{"formula": "pseudobrookite magnesium dititanate", "xc": "r2SCAN+U", "average volume per atom [Å³ per atom]": 11.4, "experiment": "volume = 11.37 Å³/atom (diffraction)"}
{"formula": "AlAu", "sg": "No. 11", "xc": "GGA-PBEsol", "line resistivity at 8 nm linewidth and 300 K (square cross-section) [μΩ cm]": 16.0}